2H-ScCuO2 in P63/mmc, Mo substituting for Sc, 1 in 8
functional: r²SCAN0
calculated widest gap in the density of states around EF: 3.951 eV
calculated gap between the highest occupied and lowest unoccupied levels: 3.951 eV
total magnetization of the cell: 3 μB
largest on-site spin moment: 2.012 μB
measured: undoped ScCuO2 (phase not stated): band gap = 3.5 eV

lithium hexafluorotitanate in P42/mnm, substitutional oxygen impurity at the fluorine site (site 1 of 2), 8.33% O-doped
functional: hybrid DFT (HSE06)
calculated widest gap in the density of states around EF: 3.366 eV
calculated gap between the highest occupied and lowest unoccupied levels: 3.366 eV
total magnetization of the cell: 1 μB
largest on-site spin moment: 0.754 μB

RaSr3S4 in Cmmm
functional: LDA+SOC
calculated widest gap in the density of states around EF: 1.952 eV
calculated gap between the highest occupied and lowest unoccupied levels: 1.952 eV

Bi2SiO5 in Cmc21
functional: SCAN0
calculated widest gap in the density of states around EF: 4.974 eV
calculated gap between the highest occupied and lowest unoccupied levels: 4.974 eV

germanium(IV) sulfide in P42/nmc
functional: evGW0@r²SCAN
calculated widest gap in the density of states around EF: 2.921 eV
calculated gap between the highest occupied and lowest unoccupied levels: 2.921 eV
measured: GeS2 (phase not stated): band gap = 3.4 eV

h-lithium manganese borate
functional: DSH
remark: not the ground state
calculated widest gap in the density of states around EF: 5.932 eV
calculated gap between the highest occupied and lowest unoccupied levels: 5.932 eV
largest on-site spin moment: 4.441 μB

Li2TlI3 in P-4m2, Hg substituting for Tl, 1 in 4
functional: r²SCANh
remark: doubtful: a missing or small moment may come from starting with too little spin, or none
calculated widest gap in the density of states around EF: 2.160 eV
calculated gap between the highest occupied and lowest unoccupied levels: 0.000 eV
total magnetization of the cell: 0.000 μB
largest on-site spin moment: 0.000 μB

SrY2Te4 in Cmcm, Se substituting for Te (next to 4 Y), 1 in 16
functional: GW (G₀W₀@r²SCAN)
calculated widest gap in the density of states around EF: 1.311 eV
calculated gap between the highest occupied and lowest unoccupied levels: 1.311 eV

RbAuI4O12 in P1, neutral O vacancy (site 6 of 6), 36-atom cell
functional: DFT (PBEsol)
remark: doubtful: it relaxed to a cell whose proportions differ from the given one's by over 8%
calculated widest gap in the density of states around EF: 1.306 eV
calculated gap between the highest occupied and lowest unoccupied levels: 1.306 eV
measured: undoped RbAuI4O12 (C2): band gap = 2.5 eV

In2AlN3 in P63mc, substitutional germanium impurity at the aluminum site, 1 in every 8 substituted
functional: optB88-vdW
calculated widest gap in the density of states around EF: 0.263 eV
calculated gap between the highest occupied and lowest unoccupied levels: 0.000 eV

SrSnGeO5 in C2/c
functional: hybrid DFT (HSE06)
calculated widest gap in the density of states around EF: 4.349 eV
calculated gap between the highest occupied and lowest unoccupied levels: 4.349 eV

chalcopyrite CuGaTe2 in I-42d, Ru substituting for Ga, 1 in 10
functional: hybrid DFT (HSE06)
remark: doubtful
calculated widest gap in the density of states around EF: 0.338 eV
calculated gap between the highest occupied and lowest unoccupied levels: 0.338 eV
measured: undoped CuGaTe2 (I-42d): band gap = 1.24 eV (at about 300 K)

AlNbO4 in P2/c, Zn substituting for Al, 1 in 8
functional: DFT (PBEsol)
calculated widest gap in the density of states around EF: 3.254 eV
calculated gap between the highest occupied and lowest unoccupied levels: 0.000 eV

Mg3Hf2TiN6 in C2/m, neutral magnesium vacancy (site 2 of 2), 36 atoms per supercell
functional: hybrid DFT (HSE06)
calculated widest gap in the density of states around EF: 1.896 eV
calculated gap between the highest occupied and lowest unoccupied levels: 0.000 eV

titanium trisulphide in P21/m, substitutional calcium impurity at the titanium site, 1 in every 8 substituted
functional: rVV10
calculated widest gap in the density of states around EF: 0.226 eV
calculated gap between the highest occupied and lowest unoccupied levels: 0.226 eV
measured: undoped TiS3 (P21/m): optical gap = 1.0 eV (rounded literature value)

Hf3SnO8 in P2
functional: B1WC
calculated widest gap in the density of states around EF: 5.239 eV
calculated gap between the highest occupied and lowest unoccupied levels: 5.239 eV